Computed values

Compound, Symmetry, Theory, Remark, Result, experimental value
LuO8ScV2, "I-4, #82", PET-OMat-S (machine-learned potential), -, elastic stiffness c44 43.10 GPa; νH 0.355; polycrystalline P-wave velocity 6.239 km/s; polycrystalline transverse sound velocity 2.957 km/s; θD^el 442.7 K, -
Hf2ZrVZn2Ga2, C222, PBEsol, -, bulk modulus 128 GPa, -
AgCa2GaSe4, "I-42m, #121", HSE06, -, "calculated direct gap Eg,dir 2.597 eV; directionally averaged hole effective mass (harmonic mean) 2.097 m₀", -
AsGaMgO, "Pca2_1, #29", r²SCAN, -, E_form -1.41 eV per atom, -
NbOs3Rh6Ta2, "C2/m, #12", PBEsol, -, cell volume per atom 14.4 Å3/atom, -
B3 calcium oxide, -, r²SCAN, -, cell volume per atom 17.7 Å3/atom, "CaO (Fm-3m): volume 13.95 Å³/atom (298 K, diffraction)"
Au4Cs2KRbSe4, "Imm2, #44", HSE06, -, mean bond length at the K site for 13-fold coordination 3.917 Å, -
Sn4SSe2Te, Cmmm, LDA, without LO-TO splitting, ω_max(Γ) 163 cm⁻¹, -